DD-RSH-CAM predicts that C4H12I6O4Ta2 [P-1] (on the lattice of C4H12Br6O4Ta2) has a theoretical band gap of 2.9 eV.
DFT-r2SCAN gives Al₃MnNi₂Y₃ [P-62m] (-2.25% (0001) biaxial strain) a net moment of 0.4 μB per atom.
Experimentally, TeO2 (Pbca) at ambient pressure has an optical gap of 3.7 eV (optical absorption). DD-r2SCANH gives beta-TeO2 [Pbca] (at 8 GPa) a theoretical smallest direct gap of 3.731 eV.
HISS+SOC predicts that Ni₃Sr₄As [Pmm2] has a density of states within about 0.2 eV of the Fermi level of 0.361 states/eV per atom.
OFR2 gives AlAg₄Sc₅ [P4/mmm] an energy of formation of -0.3 eV per atom.
GAM gives Sc₂TlRbTe₄ [P-6m2] a volume of 36 Å³ per atom.
r2SCAN+D3(BJ) gives SeO₂ [Pmc2₁] a median energy of the optical transitions of 7.241 eV.
DFT-r2SCAN gives SnCa₆SiO₂ [P4/mmm] a lattice constant a of 6.744 Å, a lattice constant c of 4.763 Å, a density of 3.214 g/cm³ and a mean distance to the nearest neighbour of 2.578 Å.
rev-vdW-DF2 gives CN2OSe2 [P212121] (at 4 GPa) (remark: doubtful: the cell isn't fully relaxed) a hole mass (harmonic mean over directions) of 1.767 m_e.
DFT-r2SCAN gives Sn₂Pb₃MgS₆ [P3m1] a volume of 24 Å³ per atom.
r2SCAN0 predicts that Ag₂SbInTe₄ [C2] has a theoretical smallest direct gap of 2.147 eV.
DFT-HSE06 gives TaLaBa₂O₆ [P2₁/c] (sheared by +2.25% between the [001] and [010] axes) a theoretical band gap of 5.1 eV.
SevenNet-l3i5 (machine-learned potential) predicts that ZrSnO₃ [Amm2] has an energy of formation of -2.4 eV per atom.
DFT-HSE06 predicts that C3Si [Pmma] (+3% biaxial strain in the (001) plane) has a volume of 8 Å³ per atom.
r2SCAN+D3(BJ) gives Bi-I (-2% (10-10) biaxial strain) a density of states within about 0.2 eV of the Fermi level of 0.071 states/eV per atom.
BEEF-vdW predicts that Sn₄Ag₃ZnBa₂ [P-4m2] has a volume of 28 Å³ per atom.